DFT results

Measurements on unstrained WSi2 (I4/mmm) find a volume of 13.48 Å³/atom (diffraction). C11b WSi₂ (uniaxial strain ε = -1% along [100]) was studied in rev-vdW-DF2, where its volume equals 14 Å³ per atom.

In experiments on MgTe (P63mc), the volume is 33.00 Å³/atom (diffraction). zinc-blende MgTe was studied in revPBE+D3(BJ), where its volume equals 32 Å³ per atom.

Within PW91, Co₃NiSi₈ (cobalt nickel silicide) in R-3m (at 20 GPa) is found to have a volume of 12 Å³ per atom.

Experiment gives PbS (Fm-3m) a volume of 25.98 Å³/atom (200 K, diffraction). galena (PbS) in Fm-3m was studied in PET-OMat-S (machine-learned potential), where its volume equals 27 Å³ per atom.

Within DFT (PBE), Ta₅Ge₃ (tantalum germanide) in I4/mcm (+0.5% isotropic strain within the (001) plane) is found to have a volume of 17 Å³ per atom.

Cu2GaAlO4 in P-3m1 (+1% biaxial strain in the (0001) plane) was studied in DFT (PBE), where its volume equals 11 Å³ per atom.

Within PBE+D3(BJ), ordered W₀.₂₅Mo₀.₇₅S₂ in Imm2 (-1.5% isotropic strain within the (010) plane) is found to have a volume of 17 Å³ per atom.

Within DFT (PBEsol), TaNbO5 in Pm (+0.75% biaxial strain in the (001) plane) is found to have a volume of 14 Å³ per atom.

TaTiSi2 in Cmmm (+0.8% biaxial strain in the (010) plane) was studied in PET-OMAD-S (machine-learned potential), where its volume equals 15 Å³ per atom.

Within PET-OMat-S (machine-learned potential), Cd₄MnS₅ (cadmium manganese sulfide) in R3m (-2% isotropic strain within the (0001) plane) is found to have a volume of 25 Å³ per atom.

ordered Si₀.₅Ge₀.₅ in C2/m was studied in GFN1-xTB (tight binding), where its volume equals 23 Å³ per atom.

MnVNP in Cc (+0.8% isotropic strain within the (001) plane) was studied in DFT (PBEsol), where its volume equals 11 Å³ per atom.

Within DFT (PBEsol), intermetallic NbMo in Cmmm is found to have a volume of 16 Å³ per atom.

Within PBEsol+U, LaAgTi₂O₆ (lanthanum silver titanium oxide) in P4/mmm (+1.2% isotropic strain within the (001) plane) is found to have a volume of 12 Å³ per atom.

When Zr (P63/mmc) is measured, the volume is 23.28 Å³/atom (diffraction). hcp Zr was studied in DFT (r2SCAN), where its volume equals 23 Å³ per atom.

ordered Ge₀.₅SiSn₀.₅C in P3m1 was studied in DFT (r2SCAN), where its volume equals 16 Å³ per atom.

In the lab, BaPtGe (P213) shows a volume of 25.59 Å³/atom (diffraction). Within DFT (PBEsol), BaPtGe (barium platinum germanide) in P-6m2 is found to have a volume of 26 Å³ per atom.

ordered CdMnSe₀.₅Te₁.₅ in Cm (+1.5% isotropic strain within the (001) plane) was studied in DFT (PBEsol), where its volume equals 31 Å³ per atom.

Within DFT (PBE), ScY in R-3m is found to have a volume of 28 Å³ per atom.

As measured, InGaO3 (P63/mmc) has a volume of 11.42 Å³/atom (diffraction). Within DFT-LDA, monoclinic InGaO₃ in C2/m is found to have a volume of 11 Å³ per atom.

In the lab, Sc2O3 (Ia-3) shows a volume of 11.96 Å³/atom (diffraction). Sc₂O₃ (scandium oxide) in Pbcn was studied in MACE-MPA-0 (machine-learned potential), where its volume equals 12 Å³ per atom.

intermetallic PdPt₅ in P-6m2 was studied in SevenNet-l3i5 (machine-learned potential), where its volume equals 16 Å³ per atom.

Pr₂MoN₂O₂ in P-6m2 (at 2.5 GPa) was studied in DFT (PBE), where its volume equals 14 Å³ per atom.

Within DFT (PBEsol), ordered Zn₀.₂₅Cd₀.₇₅S₀.₅Se₀.₅ in P3m1 is found to have a volume of 25 Å³ per atom.

Within MACE-MPA-0 (machine-learned potential), intermetallic NaMg₁₄V in P-6m2 is found to have a volume of 23 Å³ per atom.

ZnSiH₆ in Imma was studied in PET-OMat-S (machine-learned potential), where its volume equals 12 Å³ per atom.

CsHgSb (cesium mercury antimonide) in P6₃/mmc was studied in SevenNet-l3i5+D3(BJ) (machine-learned potential), where its volume equals 39 Å³ per atom.

Within DFT (PBE), intermetallic RuIrCo₂ in C2/m (uniaxial strain ε = +0.8% along [010]) is found to have a volume of 13 Å³ per atom.

Within DFT (PBEsol), intermetallic LiAu₂ in P-3m1 is found to have a volume of 16 Å³ per atom.

In the lab, unstrained SrRuO3 (Pnma) shows a volume of 12.08 Å³/atom (diffraction). Within DFT (PBEsol), SrRuO3 in I4/mcm (-1.2% uniaxial strain along [100]) is found to have a volume of 12 Å³ per atom.

Within Stillinger-Weber (force field), Hg3S2Se in Imm2 is found to have a volume of 26 Å³ per atom.

Experimentally, LiTaO3 (R3c) has a volume of 10.56 Å³/atom (diffraction). Within PET-OMat-S (machine-learned potential), cubic perovskite LiTaO₃ is found to have a volume of 12 Å³ per atom.